As measured, CuMoO4 (P-1) has a = 4.737, b = 4.872, c = 5.864 Å (crystal structure determination, on the paper's own axes). Calculations on copper molybdate-III (+1% isotropic strain within the (001) plane) with r²SCAN yield a unit cell dimension a of 4.780 Å, a cell parameter along the b axis of 4.915 Å, a unit-cell parameter c of 5.815 Å, a calculated density of 5.510 g/cm^3, a mean nearest-neighbor separation of 1.837 Å and a minimum first-shell distance around Cu of 1.933 Å. With r²SCAN, we obtain for WAg2Ni2 (C2/m, #12) a unit cell dimension a of 8.720 Å, a unit-cell parameter c of 6.526 Å, a calculated density of 12.10 g/cm^3, a mean nearest-neighbor separation of 2.516 Å, an interaxial angle β in the conventional cell of 131.2 degrees and a minimum first-shell distance around W of 2.469 Å. With HSE06+D3, we obtain for C2H6Cl5SeTa (Cmc21, #36) (under 1 GPa pressure) a unit cell dimension a of 7.949 Å, a cell parameter along the b axis of 11.77 Å, a unit-cell parameter c of 10.57 Å, a calculated density of 3.138 g/cm^3, a mean nearest-neighbor separation of 1.630 Å and a minimum first-shell distance around H of 1.085 Å. With r²SCAN, we obtain for Ag3In2 (P-3m1, #164) a unit cell dimension a of 4.629 Å, a unit-cell parameter c of 5.691 Å, a calculated density of 8.700 g/cm^3, a mean nearest-neighbor separation of 2.820 Å and a smallest separation between any silver atom and another atom of 2.808 Å. With r²SCAN, we obtain for PdPtNi4B2 (Amm2, #38) (-0.8% isotropic strain within the (001) plane) a unit cell dimension a of 6.724 Å, a cell parameter along the b axis of 2.923 Å, a unit-cell parameter c of 8.366 Å, a calculated density of 11.27 g/cm^3, a mean nearest-neighbor separation of 2.080 Å and a minimum first-shell distance around Ni of 2.022 Å. Measurements on unstrained FeGe2 (CuAl2 type, I4/mcm) find a = 5.899 Å. Measurements on unstrained FeGe2 (tetragonal, I4/mcm) find a density of 7.7 g/cm³. With r²SCAN, we obtain for CuAl2-type iron digermanide (-0.75% uniaxial strain parallel to [001]) a unit cell dimension a of 5.927 Å, a unit-cell parameter c of 4.872 Å, a calculated density of 7.805 g/cm^3, a mean nearest-neighbor separation of 2.513 Å, a minimum first-shell distance around Fe of 2.436 Å and a largest Fe–ligand distance in the first coordination shell of 2.552 Å. Calculations on Sr4Ni3PdIn4 (Pm, #6) (+2% isotropic strain within the (010) plane) with r²SCAN yield a unit cell dimension a of 7.678 Å, a cell parameter along the b axis of 4.403 Å, a unit-cell parameter c of 8.547 Å, a calculated density of 6.278 g/cm^3, a mean nearest-neighbor separation of 2.869 Å and a minimum first-shell distance around In of 2.725 Å. With r²SCAN+D3(BJ), we obtain for sulfur dioxide (SO2) (P21, #4) (remark: doubtful) a unit cell dimension a of 3.956 Å. With PBEsol, we obtain for Ta5VCo10 (Immm, #71) (-1.5% isotropic strain within the (001) plane) a unit cell dimension a of 6.626 Å, a cell parameter along the b axis of 7.571 Å, a unit-cell parameter c of 7.823 Å, a calculated density of 13.07 g/cm^3, a mean nearest-neighbor separation of 2.438 Å and a minimum first-shell distance around V of 2.323 Å. Calculations on Ca2MnSe3 (Cmcm, #63) (spin-restricted) with r²SCAN yield a unit cell dimension a of 4.023 Å, a cell parameter along the b axis of 12.66 Å, a unit-cell parameter c of 11.25 Å, a calculated density of 4.313 g/cm^3 and a mean nearest-neighbor separation of 2.545 Å. Measurements on Ni3Al (Pm-3m) find a = 3.57 Å (γ') and a density of 7.5 g/cm³. Calculations on gamma′-trinickel aluminide with r²SCAN yield a unit cell dimension a of 3.526 Å, a calculated density of 7.690 g/cm^3, a mean nearest-neighbor separation of 2.493 Å and a smallest separation between any nickel atom and another atom of 2.493 Å. With HSE06, we obtain for MgPb3TeS2Se (P1) (at 0.5 GPa) a unit cell dimension a of 7.414 Å, a cell parameter along the b axis of 8.437 Å, a unit-cell parameter c of 8.535 Å, a calculated density of 6.983 g/cm^3, a mean nearest-neighbor separation of 2.761 Å and a minimum first-shell distance around Te of 2.877 Å. With HSE06, we obtain for Sr5N2Se2 (C2/m, #12) (under 4 GPa pressure) a unit cell dimension a of 13.67 Å, a cell parameter along the b axis of 5.030 Å, a unit-cell parameter c of 7.730 Å, a calculated density of 4.691 g/cm^3, a mean nearest-neighbor separation of 2.607 Å and a minimum first-shell distance around N of 2.424 Å. With HSE06, we obtain for NaMg2AlSeS3 (Cm, #8) (-2% isotropic strain within the (010) plane) a unit cell dimension a of 8.332 Å, a cell parameter along the b axis of 8.759 Å, a unit-cell parameter c of 6.502 Å, a calculated density of 2.458 g/cm^3, a mean nearest-neighbor separation of 2.371 Å and a minimum first-shell distance around Se of 2.369 Å. Calculations on ordered In0.8Al0.2As0.2Sb0.8 (R3m, #160) (-1% isotropic strain within the (0001) plane) with r²SCAN yield a unit cell dimension a of 4.480 Å, a unit-cell parameter c of 55.58 Å, a calculated density of 5.405 g/cm^3, a mean nearest-neighbor separation of 2.706 Å, a minimum first-shell distance around As of 2.459 Å and a largest As–ligand distance in the first coordination shell of 2.711 Å. With PBE, we obtain for TmFe2Al6Ge3 (P6/mmm, #191) a unit cell dimension a of 7.885 Å and a unit-cell parameter c of 3.776 Å. Calculations on SnPt4S3Se7 (P3m1) (-0.75% biaxial strain in the (0001) plane) with HSE06+D3 yield a unit cell dimension a of 3.646 Å, a unit-cell parameter c of 27.45 Å, a calculated density of 8.132 g/cm^3, a mean nearest-neighbor separation of 2.486 Å, a minimum first-shell distance around Sn of 2.651 Å and a largest Sn–ligand distance in the first coordination shell of 2.660 Å. As measured, Sc2Te3 (Fddd) has a = 8.222, b = 11.629, c = 24.608 Å (298 K, diffraction, on the paper's own axes). As measured, Sc2Te3 (hexagonal) has a density of 5.29 g/cm³ (298 K). Calculations on scandium(III) telluride (Sc2Te3) (Fddd, #70) with HSE06 yield a unit cell dimension a of 8.303 Å, a cell parameter along the b axis of 11.71 Å, a unit-cell parameter c of 24.78 Å, a calculated density of 5.212 g/cm^3, a mean nearest-neighbor separation of 2.903 Å and a minimum first-shell distance around Sc of 2.900 Å. In the lab, BaYb2NiO5 (Immm) shows a = 3.745, b = 5.707, c = 11.04 Å (diffraction, on the paper's own axes). With HSE06, we obtain for BaYb2NiO5 (Immm) (+0.75% uniaxial strain along [001]) a unit cell dimension a of 3.719 Å, a cell parameter along the b axis of 5.651 Å, a unit-cell parameter c of 11.21 Å, a calculated density of 8.769 g/cm^3, a mean nearest-neighbor separation of 2.182 Å and a minimum first-shell distance around Ni of 1.859 Å. With r²SCAN, we obtain for SnGe5SeTe5 (Cm, #8) (+1.5% uniaxial strain parallel to [001]) a unit cell dimension a of 23.27 Å, a cell parameter along the b axis of 4.180 Å, a unit-cell parameter c of 7.377 Å, a calculated density of 5.864 g/cm^3, a mean nearest-neighbor separation of 2.780 Å and a minimum first-shell distance around Sn of 2.816 Å. With r²SCAN, we obtain for Ni3Cu3Ga2 (Pmmm, #47) (+3% isotropic strain within the (010) plane) a unit cell dimension a of 3.723 Å, a cell parameter along the b axis of 3.542 Å, a unit-cell parameter c of 7.128 Å, a calculated density of 8.942 g/cm^3, a mean nearest-neighbor separation of 2.499 Å and a minimum first-shell distance around Cu of 2.501 Å. Calculations on ordered W0.5Mo0.5IrCo2 (Amm2, #38) (-0.5% isotropic strain within the (001) plane) with PBEsol yield a unit cell dimension a of 4.120 Å, a cell parameter along the b axis of 5.236 Å, a unit-cell parameter c of 9.096 Å, a calculated density of 15.23 g/cm^3, a mean nearest-neighbor separation of 2.535 Å and a minimum first-shell distance around Ir of 2.549 Å. With HSE06, we obtain for Cs3RbOBr2 (Immm, #71) a unit cell dimension a of 5.583 Å, a cell parameter along the b axis of 5.787 Å, a unit-cell parameter c of 18.23 Å, a calculated density of 3.722 g/cm^3 and a mean nearest-neighbor separation of 3.078 Å. Calculations on HfVSn3S10 (P3m1, #156) with r²SCAN+D3(BJ) yield a unit cell dimension a of 3.596 Å, a unit-cell parameter c of 29.07 Å, a calculated density of 4.621 g/cm^3 and a mean nearest-neighbor separation of 2.523 Å. Experiment gives Kr (fcc, Fm-3m) at ambient pressure a = 5.81 Å and a density of 3.07 g/cm³. With HSE06+D3, we obtain for krypton (Kr) (Fm-3m, #225) (under 2 GPa pressure) a unit cell dimension a of 5.339 Å, a calculated density of 3.658 g/cm^3, a mean nearest-neighbor separation of 3.775 Å, a minimum first-shell distance around Kr of 3.775 Å, a largest Kr–ligand distance in the first coordination shell of 3.775 Å and a volume change of -30.31 %. Calculations on PbSn4Se5 (C2/m, #12) with r²SCAN yield a unit cell dimension a of 14.19 Å, a cell parameter along the b axis of 4.278 Å, a unit-cell parameter c of 10.48 Å, a calculated density of 6.456 g/cm^3, a mean nearest-neighbor separation of 3.002 Å and an interaxial angle β in the conventional cell of 119.5 degrees. Calculations on In5AlP5Sb (Pmm2, #25) with r²SCAN yield a unit cell dimension a of 4.198 Å, a cell parameter along the b axis of 4.198 Å, a unit-cell parameter c of 17.79 Å, a calculated density of 4.648 g/cm^3, a mean nearest-neighbor separation of 2.545 Å and a minimum first-shell distance around Al of 2.427 Å. Calculations on GaAl6NAs6 (Cm, #8) (+2.4% uniaxial strain parallel to [100]) with r²SCAN yield a unit cell dimension a of 17.12 Å, a cell parameter along the b axis of 3.861 Å, a unit-cell parameter c of 9.497 Å, a calculated density of 3.976 g/cm^3, a mean nearest-neighbor separation of 2.305 Å and a minimum first-shell distance around N of 1.929 Å. Calculations on Eu3Pt4Al4 (Cmcm, #63) with PBE+U yield a unit cell dimension a of 11.00 Å, a cell parameter along the b axis of 7.868 Å and a unit-cell parameter c of 11.31 Å. Calculations on Ni2In (Pnma, #62) (+1.5% uniaxial strain parallel to [001]) with r²SCAN yield a unit cell dimension a of 5.305 Å, a cell parameter along the b axis of 3.886 Å, a unit-cell parameter c of 7.913 Å, a calculated density of 9.454 g/cm^3, a mean nearest-neighbor separation of 2.569 Å and a minimum first-shell distance around In of 2.548 Å. With HSE06, we obtain for RbKOsO2F4 (Cm, #8) a unit cell dimension a of 10.06 Å, a cell parameter along the b axis of 6.111 Å, a unit-cell parameter c of 4.820 Å, a calculated density of 4.743 g/cm^3, a mean nearest-neighbor separation of 2.115 Å and an interaxial angle β in the conventional cell of 92.22 degrees. With r²SCAN, we obtain for ordered MgMo0.75W0.25N2 (Imm2, #44) (-2% isotropic strain within the (001) plane) a unit cell dimension a of 2.854 Å, a cell parameter along the b axis of 20.64 Å, a unit-cell parameter c of 5.091 Å, a calculated density of 7.543 g/cm^3, a mean nearest-neighbor separation of 2.100 Å and a minimum first-shell distance around N of 2.095 Å.